Simulation summary

Compound, Space group, System, Functional, Mean atomic volume [Å³ per atom], expt.
Cd2PbS2Te, No. 156, -, PET-OMat-S (machine-learned potential), 32.8, -
wurtzite aluminum antimonide, -, +0.75% equibiaxial strain in (0001), rSCAN, 29.8, unstrained AlSb (F-43m): volume 28.86 Å³/atom (diffraction)
lead zinc sulfide PbZn3S4, No. 215, -, DFT (PBEsol), 22.5, -
Hg5Se4Te, No. 160, -, Stillinger-Weber (force field), 29.2, -
gamma'-molybdenum monocarbide, -, 12 GPa, DFT-LDA, 9.8, -
Ta-Mo compound Ta4Mo, No. 166, -, HSE03, 17.5, -
CuAgTe4O10, P-1, -, r²SCAN+D3(BJ), 14.5, -
distrontium cuprate (Sr2CuO3), No. 71, -, SevenNet-0 (machine-learned potential), 14.9, volume 14.54 Å³/atom (diffraction)
strontium tin sulfide Sr3SnS4, No. 25, 6 GPa, DFT-LDA, 23.2, -
HfPtS2Se2, No. 12, -, r²SCAN+rVV10, 22.8, -
4H-SnSe2, P63mc, -, BEEF-vdW, 29.7, SnSe2 (P-3m1): volume 25.74 Å³/atom (diffraction)
tantalum cobalt arsenide TaCo2As2, No. 164, -, DFT (PBEsol), 14.5, -
InGa2NAs2, Cm, -, DFT (PBEsol), 19.8, -
Co2AgAl3, P4/mmm, -, r²SCAN+rVV10, 12.8, -
rubidium lanthanum tin bromide RbLaSnBr6, No. 149, +2% equibiaxial strain in (11-20), DFT (r2SCAN), 42.6, -
Mn-Sn compound MnSn4, No. 229, -, DFT (r2SCAN), 25.9, -